First-principles data

NbSbO4 [C2/c] was studied in r2SCAN, where its effective mass of electrons equals 0.57 m_0.
Ir2ZnAl [Fm-3m] (element: Zn) was studied in PBEsol, harmonic, where its minimum PBEsol ω_opt at Γ (< 0 if imaginary) equals 151 cm⁻¹, its highest zone-centre vibrational frequency in PBEsol neglecting LO–TO splitting equals 320 cm⁻¹, its lowest cell-doubling zone-boundary phonon frequency from PBEsol (imaginary frequencies given as negative) equals 89 cm⁻¹, its PBEsol frequency of the most unstable phonon mode (negative, or 0 if no mode is unstable) equals 0 cm⁻¹, its maximum phonon frequency (PBEsol) equals 357 cm⁻¹ and its average phonon wavenumber in GGA-PBEsol equals 194 cm⁻¹.
Be2Os(CN)6 [P1] was studied in r²SCAN+rVV10, where its energy relative to competing phases equals 244 meV/atom.
Within r2SCAN, MoGaB [I4_1/amd] is found to have a mass per unit volume of 8.42 g/cm³, an energy relative to competing phases of 48 meV/atom, a cohesive energy of 5.20 eV/atom and a density of states at the Fermi level of 0.22 per eV per atom.
Within perturbation theory (r²SCAN), Sr2ZnN2 [I4/mmm] (temperature: 300, bands: hse06, carriers: holes, doping: 19) is found to have an optical dielectric constant (AMSET input) of 5.6.
Rb2TlAgCl6 [Fm-3m] was studied in r²SCAN+rVV10, where its cell volume per atom equals 28.4 Å³/atom.
PdIBr [P2_1/c] was studied in r²SCAN+rVV10, where its computed E_P at the smallest direct gap equals 0.13 eV.
CsLuI3 [P6_3/mmc] was studied in r²SCAN+rVV10, where its E_form equals -1.49 eV/atom.
Within PBEsol, Zr3Se4 [Cmmm] is found to have an E_form of -1.37 eV/atom.
Within r²SCAN, of the electrons alone, at long wavelengths, LiInTe2 [P3m1] is found to have a n_max − n_min of 0.540 and an index of refraction of 2.933.
Experimentally, AgGaSeS (alloy, I-42d) has a band gap of 2.33 eV (nanostructure, UV-vis absorption edge extrapolation). Within HSE06, AgGaSeS [I2_12_12_1] is found to have a computed band-gap energy of 1.83 eV.
NaAl5Ge [Amm2] was studied in r²SCAN+rVV10, from the Fermi surface, where its direction-averaged plasma frequency equals 5.48 eV.
RaNiO2 [Cmcm] was studied in r²SCAN+rVV10, where its mass per unit volume equals 8.01 g/cm³, its energy relative to competing phases equals -99 meV/atom and its cohesive energy equals 5.09 eV/atom.
Within r²SCAN+rVV10, KPt [P6_3/mmc] is found to have a mass per unit volume of 6.44 g/cm³, an energy relative to competing phases of 246 meV/atom, a cohesive energy of 3.49 eV/atom and a density of states at the Fermi level of 0.46 per eV per atom.
Within r²SCAN+rVV10, matlockite-type BaClF [P4/nmm] is found to have an E_form of -3.71 eV/atom.
Within r²SCAN, for the best-conducting or the mean polarisation, Sc2ZrTe3 [P6_3/mmc] is found to have a lowest plasmon energy for the electric field along the most conductive direction or averaged over directions of 17.50 eV.